{"compound": "SnTiMg4O8", "space_group": "F-43m", "method": "DFT-PBEsol", "B0 [GPa]": 156}
{"compound": "HfW2TiSi4", "space_group": "Pm", "method": "rSCAN", "density of states within about 0.4 eV of the Fermi energy [states/eV per atom]": 0.530}
{"compound": "Ruddlesden-Popper dibarium stannate", "space_group": "I4/mmm", "system": "+1.5% biaxial strain in the (110) plane", "method": "LAK", "calculated smallest direct gap [eV]": 3.931}
{"compound": "NiBaSTe", "space_group": "Pmm2", "method": "PET-OMat-S (machine-learned potential)", "atomic volume [Å3/atom]": 26.3}
{"compound": "FePI", "space_group": "Pmn21", "system": "+2% uniaxial strain along [010]", "method": "DFT-PBEsol", "atomic volume [Å3/atom]": 17.8}
{"compound": "GeSiC2", "space_group": "P3m1", "method": "DFT (LDA)", "heat of formation [eV atom⁻¹]": 0.07}
{"compound": "Al2CuCo2", "space_group": "R-3m", "system": "-3.6% biaxial strain in the (0001) plane, other dimensions held", "method": "DFT-PBE", "density of states within about 0.2 eV of the Fermi energy [states/eV per atom]": 1.094, "spin polarisation in the vicinity of the Fermi level [%]": -52.62, "maximum site-projected spin moment [Bohr magnetons]": 1.067}
{"compound": "fcc titanium", "method": "DFT-PBE", "atomic volume [Å3/atom]": 17.4, "measured": "Ti (P63/mmc): volume = 17.64 Å³/atom (diffraction)"}
{"compound": "NiCoB", "space_group": "Fmmm", "system": "-3.6% biaxial strain in the (100) plane", "method": "DFT-PBEsol", "length of lattice vector a [Å]": 4.300, "b [Å]": 6.685, "unit cell dimension c [Å]": 6.735, "theoretical density [g/cm3]": 8.812, "average nearest-neighbour interatomic distance [Å]": 2.064, "shortest bond length from Ni to its first coordination sphere [Å]": 2.067}
{"compound": "In3Ga5N8", "space_group": "P3m1", "method": "HSE06@PBE", "calculated bandgap [eV]": 1.46}
{"compound": "rutile hafnium dioxide", "space_group": "P42/mnm", "system": "+1.5% biaxial strain in the (001) plane", "method": "GW (G0W0@PBE)", "calculated smallest direct gap [eV]": 5.303, "measured": "unstrained HfO2 (monoclinic, P21/c): smallest direct gap = 5.61 eV (powder, 300 K, diffuse reflectance)"}
{"compound": "CaVPbO5", "space_group": "C2/m", "method": "PBE+U", "heat of formation [eV atom⁻¹]": -2.38}
{"compound": "SnPt2Cr2Sb", "space_group": "R3m", "method": "PET-OMat-S (machine-learned potential)", "remark": "not the ground state", "atomic volume [Å3/atom]": 19.9}
{"compound": "Ba2ZrHfO6", "space_group": "P4/mmm", "method": "DFT (LDA)", "heat of formation [eV atom⁻¹]": -3.70}
{"compound": "CuMg2O3", "space_group": "Immm", "system": "+1.6% uniaxial strain along [010]", "method": "WC", "total magnetic moment per atom [μB per atom]": 0.16}
{"compound": "Ba2SrF6", "space_group": "P-3m1", "method": "DFT-PBEsol", "calculated smallest direct gap [eV]": 6.773}
{"compound": "monoclinic BaBiO3", "space_group": "C2/m", "system": "+1.12% shear strain between [100] and [010]", "method": "PET-OMat-S (machine-learned potential)", "total energy per atom referenced to zero strain [meV atom⁻¹]": 0.213, "τ [GPa]": 0.386}
{"compound": "Nb2TaK3O9", "space_group": "P4/mmm", "method": "DFT-PBEsol", "length of lattice vector a [Å]": 3.987, "unit cell dimension c [Å]": 11.96, "theoretical density [g/cm3]": 5.483, "average nearest-neighbour interatomic distance [Å]": 2.157, "shortest bond length from Nb to its first coordination sphere [Å]": 1.992, "first-shell Nb bond distance (max.) [Å]": 1.994}
{"compound": "PbHg2Zn2S5", "space_group": "Imm2", "method": "DFT-PBEsol", "heat of formation [eV atom⁻¹]": -0.50}
{"compound": "manganese disulphide", "space_group": "Pa-3", "method": "DFT (LDA)", "density of states within about 0.4 eV of the Fermi energy [states/eV per atom]": 0.767, "spin polarisation in the vicinity of the Fermi level [%]": -88.40, "maximum site-projected spin moment [Bohr magnetons]": 1.044, "measured": "MnS2 (pyrite, Pa-3): ordered moment = 5 μB (for Mn)"}
{"compound": "TiZr2HfN4", "space_group": "P2/m", "method": "DFT-PBEsol", "atomic volume [Å3/atom]": 11.1}
{"compound": "ScMgS2I", "space_group": "I-4m2", "system": "+1.5% biaxial strain in the (001) plane, other dimensions held", "method": "DFT-PBEsol", "total energy per atom referenced to zero strain [meV atom⁻¹]": 3.511, "average in-plane stress (tensile positive) [GPa]": 1.467}
{"compound": "PbGeCO6", "space_group": "P2", "method": "DFT-PBE", "length of lattice vector a [Å]": 4.841, "b [Å]": 5.646, "unit cell dimension c [Å]": 5.179, "theoretical density [g/cm3]": 4.992, "average nearest-neighbour interatomic distance [Å]": 1.597, "cell angle beta (conventional cell) [°]": 114.3}
{"compound": "AlIn5As6", "space_group": "Cm", "method": "PET-OMat-S (machine-learned potential)", "atomic volume [Å3/atom]": 28.5}
{"compound": "NbVC2", "space_group": "P-6m2", "method": "DFT-r2SCAN", "remark": "doubtful: it includes the strain energy of another functional's geometry", "heat of formation [eV atom⁻¹]": -0.21}
{"compound": "Ge4SSe3", "space_group": "Pm", "method": "rev-vdW-DF2", "atomic volume [Å3/atom]": 22.8}
{"compound": "Sn3SiO8", "space_group": "P2/m", "system": "at 20 GPa", "method": "DFT-r2SCAN", "electron effective mass m* [m_e]": 0.30}
{"compound": "cesium monoxide", "space_group": "R-3m", "method": "GW (G0W0@PBE)", "calculated bandgap [eV]": 1.02, "measured": "band gap = 2.0 eV"}
{"compound": "In2AlGa3N6", "space_group": "P31m", "system": "+1.5% uniaxial strain along [1-100]", "method": "GFN1-xTB (tight binding)", "atomic volume [Å3/atom]": 14.2}
{"compound": "Ni2CoSi6", "space_group": "P-3m1", "method": "DFT-PBEsol", "length of lattice vector a [Å]": 3.783, "unit cell dimension c [Å]": 9.240, "theoretical density [g/cm3]": 5.000, "average nearest-neighbour interatomic distance [Å]": 2.292, "shortest bond length from Co to its first coordination sphere [Å]": 2.264, "first-shell Co bond distance (max.) [Å]": 2.301}
{"compound": "Ga2Ca", "space_group": "P63/mmc", "system": "+1% biaxial strain in the (0001) plane", "method": "PET-OMat-S (machine-learned potential)", "total energy per atom referenced to zero strain [meV atom⁻¹]": 1.551, "average in-plane stress (tensile positive) [GPa]": 1.139}
{"compound": "copper indium selenophosphate", "space_group": "P-31c", "system": "+1.5% biaxial strain in the (0001) plane", "method": "r2SCAN0", "remark": "doubtful: the step to a band edge, which was taken from another method's bands, may not hold here", "calculated smallest direct gap [eV]": 2.033}